DFT results

Task: estimate the rev-vdW-DF2 result for Au4Ag2ZnCd (No. 139) (remark: doubtful: it includes the strain energy of another functional's geometry).
Answer: alloy formation enthalpy from the P4/mmm parent compounds Au2AgZn and Au2AgCd 18.38 meV atom⁻¹

Task: estimate the r2SCAN result for In2Ga2PAs3 (No. 156) (uniaxially strained by +3.6% along [0001]).
Answer: a 4.085 angstrom, unit cell dimension c 14.11 angstrom, ρ 5.086 g/cm^3, average nearest-neighbor distance 2.522 angstrom, minimum first-shell coordination distance d_min of Ga 2.478 angstrom and maximum first-shell bond length around gallium 2.508 angstrom

Task: estimate the PET-MAD-S 1.6 (machine-learned potential) result for Mg4AuCu (No. 97).
Answer: mean atomic volume 19.0 Å³/atom

Q: What does PBE0 give for LiFeF4 (No. 65)?
A: The mean atomic volume is 11.1 Å³/atom.

Q: What does PBEsol give for scheelite-type PbWO4 (I41/a)?
A: The mean atomic volume is 14.8 Å³/atom.
As measured, it has a volume of 14.81 Å³/atom (290 K, diffraction).

Task: estimate the PET-OMAD-S (machine-learned potential) result for RbAuS (No. 63).
Answer: bulk elastic modulus 15 GPa

Q: What does PET-OMAD-S (machine-learned potential) give for Mo4InC2As (P-6m2)?
A: The Voigt–Reuss–Hill shear modulus is 74.99 GPa, the E_VRH is 198.0 GPa, the C11 is 257.4 GPa, the C12 is 122.4 GPa, the C13 is 153.7 GPa and the C33 is 285.9 GPa.

Task: estimate the mBJ result for RbSnSb (R3m).
Answer: hole effective mass mh* harmonically averaged over directions 0.453 m_0